Na10In2Se7S in Pm, no. 6 / vdW-DF-cx / orientationally averaged effective hole mass (harmonic average) 0.543 m_e / mixing enthalpy with respect to P21/m Na5InS4 and P21/m Na5InSe4 -0.246 meV/atom
hafnium zirconate in Pc, no. 7, (010) surface plane, 5.2 Å slab / DFT (PBEsol) / calculated smallest valence-to-conduction band gap at the same k-point 3.956 eV
TaV3Zr4C4N4 in P3m1, no. 156 / DFT (r2SCAN) (remark: doubtful: it includes the strain energy of another functional's geometry) / mixing enthalpy with respect to P3m1 TaZrCN and P3m1 VZrCN -0.294 meV/atom
Pb6S5Se in P-3m1, no. 164 / DFT (PBEsol) / V/N 26.0 Å3/atom
ε-AuSn2, (100) surface plane, 10.6 Å slab / DFT (r2SCAN) / E_vac − EF 4.37 eV
wurtzite CdTe in P63mc, neutral Cd interstitial, 36-atom cell / DFT (r2SCAN) / largest atomic shift in the host crystal 0.125 Å
CSi2N4 in P21/m, no. 11, (010) surface plane, 6.9 Å slab / HSE06@PBE / calculated Eg 2.17 eV
rhombohedral germanium(II) selenide, two-dimensional structure, thickness of 2 layers / DFT-LDA / calculated Eg 0.21 eV [expt.: GeSe (Pnma): band gap 1.26 eV (nanostructure, 4 layers, diffuse reflectance)]
VSnSe3S, two-dimensional structure / DFT (PBEsol) / total magnetic moment per atom 0.08 Bohr magnetons per atom
TaWGe2Si2, (100) film, about 8 Å thick (on the ordered crystal's own axes), with Pt for the outermost Ge / DFT (PBEsol) / D(E) averaged from about 0.2 eV below to about 0.2 eV above EF 0.670 states/eV per atom
MnNiP2S6 in C2, no. 5, point defect V_S^{0} (site 2 of 3), 30-atom supercell, elemental reference states / DFT (PBEsol) (remark: doubtful: it includes the strain energy of another functional's geometry) / formation energy 0.99 eV
LaSnPb2 in P4/mmm / DFT (PBE) / D(E) averaged from about 0.4 eV below to about 0.4 eV above EF 0.622 states/eV per atom / frequency of the highest optical mode at Γ in the computed cell 119.3 cm⁻¹ / ħω_p (directional average) 6.272 eV / ab-plane unscreened plasma frequency 6.242 eV / Drude plasma energy ħω_p along the c axis 6.331 eV / directionally averaged resistivity–mean free path product 10.85 10⁻¹⁶ Ω m²